Calculated properties

Formula & Space group & System & Method & Result & experimental value \\
\hline
tetragonal ordered Ge$_{0.5}$Si$_{0.5}$O$_2$ & I4$_1$md & +2% uniaxial strain along [110] & r2SCAN meta-GGA & unit cell dimension a 6.116 Å; lattice parameter c 5.526 Å; D$_{calc}$ 5.295 g/cc; average nearest-neighbor distance 1.782 Å; shortest O–neighbor distance in the first coordination shell 1.759 Å; longest center-to-vertex distance in the O coordination polyhedron 1.889 Å & - \\
rhombohedral ZrTiCSe & R3m & - & DFT (PBEsol) & unit cell dimension a 3.318 Å; lattice parameter c 18.20 Å; D$_{calc}$ 6.605 g/cc; average nearest-neighbor distance 2.318 Å & - \\
Al3P2As & C222 & at 1.5 GPa & r2SCAN meta-GGA & unit cell dimension a 5.508 Å; length of lattice vector b 16.52 Å; lattice parameter c 5.508 Å; D$_{calc}$ 2.886 g/cc; average nearest-neighbor distance 2.374 Å; shortest P–neighbor distance in the first coordination shell 2.362 Å & - \\
orthorhombic ordered In$_{0.25}$Al$_{0.75}$P$_{0.75}$As$_{0.25}$ & Pmm2 & +0.75% biaxial strain in the (001) plane & r2SCAN meta-GGA & unit cell dimension a 4.010 Å; length of lattice vector b 4.010 Å; lattice parameter c 11.18 Å; D$_{calc}$ 3.357 g/cc; average nearest-neighbor distance 2.419 Å; shortest In–neighbor distance in the first coordination shell 2.536 Å & - \\
rhombohedral ordered Sn$_{0.2}$Ge$_{0.8}$S$_{0.2}$Se$_{0.8}$ & R3m & - & r2SCAN meta-GGA & unit cell dimension a 3.936 Å; lattice parameter c 54.09 Å; D$_{calc}$ 5.198 g/cc; average nearest-neighbor distance 2.641 Å; shortest Se–neighbor distance in the first coordination shell 2.631 Å; longest center-to-vertex distance in the Se coordination polyhedron 3.173 Å & - \\
tetragonal CdS & P4$_2$/mnm & -3.6% uniaxial strain along [110] & r2SCAN meta-GGA & unit cell dimension a 7.033 Å; lattice parameter c 4.258 Å; D$_{calc}$ 4.561 g/cc; average nearest-neighbor distance 2.509 Å; shortest S–neighbor distance in the first coordination shell 2.501 Å; longest center-to-vertex distance in the S coordination polyhedron 2.579 Å & unstrained CdS (hexagonal, P63mc): density 4.82 g/cm³ (298 K) \\
cubic ordered In$_{0.75}$Ga$_{0.25}$Sb & P$\bar{4}$3m & - & r2SCAN meta-GGA & unit cell dimension a 6.452 Å; D$_{calc}$ 5.572 g/cc; average nearest-neighbor distance 2.744 Å & - \\
Y4AgIn & P4/mmm & - & r2SCAN meta-GGA & unit cell dimension a 3.583 Å; lattice parameter c 13.19 Å; D$_{calc}$ 5.671 g/cc; average nearest-neighbor distance 3.204 Å & - \\
monoclinic Y$_2$HfZn$_3$ & C2/m & - & r2SCAN meta-GGA & unit cell dimension a 8.480 Å; length of lattice vector b 4.894 Å; lattice parameter c 6.011 Å; D$_{calc}$ 7.354 g/cc; average nearest-neighbor distance 2.940 Å; mean interatomic distance between hafnium and its 8 nearest neighbouring atoms 2.993 Å & - \\
rhombohedral ordered Mg$_{0.5}$Zn$_{0.5}$S$_{0.5}$Se$_{0.5}$ & R3m & at 1.5 GPa & r2SCAN meta-GGA & unit cell dimension a 3.970 Å; lattice parameter c 39.08 Å; D$_{calc}$ 3.748 g/cc; average nearest-neighbor distance 2.399 Å; shortest Zn–neighbor distance in the first coordination shell 2.322 Å; longest center-to-vertex distance in the Zn coordination polyhedron 2.439 Å & - \\
monoclinic PbSnSSe & P2/m & -0.8% biaxial strain in the (010) plane & r2SCAN meta-GGA & unit cell dimension a 7.290 Å; length of lattice vector b 4.270 Å; lattice parameter c 7.292 Å; D$_{calc}$ 6.780 g/cc; average nearest-neighbor distance 2.960 Å; shortest S–neighbor distance in the first coordination shell 2.941 Å & - \\
B1 SrS & - & +0.8% uniaxial strain along [111] & r2SCAN meta-GGA & unit cell dimension a 6.054 Å; D$_{calc}$ 3.583 g/cc; average nearest-neighbor distance 3.027 Å; shortest S–neighbor distance in the first coordination shell 3.027 Å; longest center-to-vertex distance in the S coordination polyhedron 3.027 Å; average transverse strain -0.217 % & unstrained SrS (Fm-3m): a = 6.02 Å (298 K); unstrained SrS (cubic, Fm-3m): density 3.7 g/cm³ (288 K) \\
orthorhombic InAl$_2$PAs$_2$ & Imm2 & at 1 GPa & DFT (PBEsol) & unit cell dimension a 4.046 Å; length of lattice vector b 12.08 Å; lattice parameter c 5.711 Å; D$_{calc}$ 4.160 g/cc; average nearest-neighbor distance 2.412 Å; shortest In–neighbor distance in the first coordination shell 2.529 Å & - \\
rhombohedral InGaZnO$_4$ & R3m & - & r2SCAN meta-GGA & unit cell dimension a 3.319 Å; lattice parameter c 25.81 Å; D$_{calc}$ 6.351 g/cc; average nearest-neighbor distance 1.986 Å; shortest Zn–neighbor distance in the first coordination shell 1.974 Å; longest center-to-vertex distance in the Zn coordination polyhedron 1.997 Å & InGaZnO4 (R-3m): density 6.1 g/cm³ (single crystal, epitaxial film, X-ray reflectivity) \\
triclinic ordered AlTeBr$_{0.25}$Cl$_{0.25}$I$_{0.5}$ & P1 & - & r2SCAN+D3(BJ) & unit cell dimension a 7.754 Å; length of lattice vector b 7.755 Å; lattice parameter c 8.154 Å; D$_{calc}$ 3.863 g/cc; average nearest-neighbor distance 2.443 Å & - \\
hexagonal TiPtAl & P6$_3$/mmc & +2.4% uniaxial strain along [11-20] & r2SCAN meta-GGA & unit cell dimension a 4.409 Å; lattice parameter c 5.401 Å; D$_{calc}$ 9.710 g/cc; average nearest-neighbor distance 2.591 Å; shortest Al–neighbor distance in the first coordination shell 2.536 Å; longest center-to-vertex distance in the Al coordination polyhedron 2.917 Å & unstrained TiPtAl (P63/mmc): a = 4.393, c = 5.484 Å (single crystal, single-crystal X-ray diffraction) \\
hexagonal SrPd$_2$In & P6$_3$/mmc & +1% uniaxial strain along [11-20] & r2SCAN meta-GGA & unit cell dimension a 4.611 Å; lattice parameter c 10.26 Å; D$_{calc}$ 7.242 g/cc; average nearest-neighbor distance 2.805 Å; shortest Sr–neighbor distance in the first coordination shell 3.094 Å; longest center-to-vertex distance in the Sr coordination polyhedron 3.714 Å & - \\
tetragonal SrHfPd$_2$ & P4/mmm & - & r2SCAN meta-GGA & unit cell dimension a 3.402 Å; lattice parameter c 7.487 Å; D$_{calc}$ 9.179 g/cc; average nearest-neighbor distance 2.933 Å & - \\
trigonal Sn$_3$ZrS$_7$Te & P3m1 & - & rVV10 & unit cell dimension a 3.769 Å; lattice parameter c 23.84 Å; D$_{calc}$ 4.525 g/cc; average nearest-neighbor distance 2.646 Å & - \\
Al2AsSb & R3m & - & r2SCAN meta-GGA & unit cell dimension a 4.192 Å; lattice parameter c 41.15 Å; D$_{calc}$ 3.988 g/cc; average nearest-neighbor distance 2.529 Å & - \\
cubic TaRhNi$_4$ & F$\bar{4}$3m & - & r2SCAN meta-GGA & unit cell dimension a 6.587 Å; D$_{calc}$ 12.05 g/cc; average nearest-neighbor distance 2.455 Å; shortest Rh–neighbor distance in the first coordination shell 2.730 Å; longest center-to-vertex distance in the Rh coordination polyhedron 2.852 Å & - \\
trigonal Al$_2$NP & P3m1 & at 1.5 GPa & r2SCAN meta-GGA & unit cell dimension a 3.458 Å; lattice parameter c 17.12 Å; D$_{calc}$ 2.780 g/cc; average nearest-neighbor distance 2.027 Å; shortest P–neighbor distance in the first coordination shell 2.233 Å; longest center-to-vertex distance in the P coordination polyhedron 2.356 Å & - \\
monoclinic Sc$_2$AsSe & C2/m & - & r2SCAN meta-GGA & unit cell dimension a 6.687 Å; length of lattice vector b 3.863 Å; lattice parameter c 6.733 Å; D$_{calc}$ 4.933 g/cc; average nearest-neighbor distance 2.711 Å; mean interatomic distance between selenium and its 6 nearest neighbouring atoms 2.793 Å & - \\
CdI2-type SiS$_2$ & - & - & HSE06+D3 & unit cell dimension a 3.257 Å; lattice parameter c 5.969 Å; D$_{calc}$ 2.792 g/cc; average nearest-neighbor distance 2.288 Å; shortest S–neighbor distance in the first coordination shell 2.288 Å; longest center-to-vertex distance in the S coordination polyhedron 2.288 Å & SiS2 (Ibam): density 2020 kg/m³ (298 K) \\
Sn3Pb2Si3 & P3m1 & - & r2SCAN meta-GGA & unit cell dimension a 4.407 Å; lattice parameter c 14.52 Å; D$_{calc}$ 5.812 g/cc; average nearest-neighbor distance 2.641 Å; shortest Sn–neighbor distance in the first coordination shell 2.602 Å; longest center-to-vertex distance in the Sn coordination polyhedron 2.932 Å & - \\
tetragonal AgBiF$_4$ & I4$_1$/amd & +2.4% biaxial strain in the (001) plane & HSE06 hybrid DFT & unit cell dimension a 5.906 Å; lattice parameter c 10.97 Å; D$_{calc}$ 6.821 g/cc; average nearest-neighbor distance 2.429 Å; shortest F–neighbor distance in the first coordination shell 2.392 Å; longest center-to-vertex distance in the F coordination polyhedron 2.953 Å & - \\
monoclinic ordered Sc$_{0.5}$Al$_{0.5}$N & C2/m & - & r2SCAN meta-GGA & unit cell dimension a 10.06 Å; length of lattice vector b 3.032 Å; lattice parameter c 5.292 Å; D$_{calc}$ 4.168 g/cc; average nearest-neighbor distance 2.095 Å; conventional unit cell angle β 99.59 degrees & - \\
trigonal GaAl$_2$P$_2$As & P3m1 & -1% uniaxial strain along [11-20] & r2SCAN meta-GGA & unit cell dimension a 3.913 Å; lattice parameter c 9.598 Å; D$_{calc}$ 3.422 g/cc; average nearest-neighbor distance 2.377 Å; shortest Ga–neighbor distance in the first coordination shell 2.378 Å; longest center-to-vertex distance in the Ga coordination polyhedron 2.449 Å & - \\
LaLuY2O6 & Pm & -0.5% uniaxial strain along [100] & r2SCAN meta-GGA & unit cell dimension a 5.839 Å; length of lattice vector b 3.673 Å; lattice parameter c 6.536 Å; D$_{calc}$ 6.963 g/cc; average nearest-neighbor distance 2.259 Å; shortest Y–neighbor distance in the first coordination shell 2.174 Å & - \\
orthorhombic ZrPd$_2$ & Fmmm & - & r2SCAN meta-GGA & unit cell dimension a 4.868 Å; length of lattice vector b 4.870 Å; lattice parameter c 8.690 Å; D$_{calc}$ 9.803 g/cc; average nearest-neighbor distance 2.814 Å; mean interatomic distance between zirconium and its 10 nearest neighbouring atoms 2.838 Å & - \\
hexagonal ordered Ta$_{0.5}$Nb$_{0.5}$C & P$\bar{6}$ & - & r2SCAN meta-GGA & unit cell dimension a 5.309 Å; lattice parameter c 6.006 Å; D$_{calc}$ 10.12 g/cc; average nearest-neighbor distance 2.158 Å & - \\
YZnPS & R-3m & - & r2SCAN+D3(BJ) & unit cell dimension a 4.009 Å; lattice parameter c 37.32 Å; D$_{calc}$ 4.168 g/cc; average nearest-neighbor distance 2.514 Å & - \\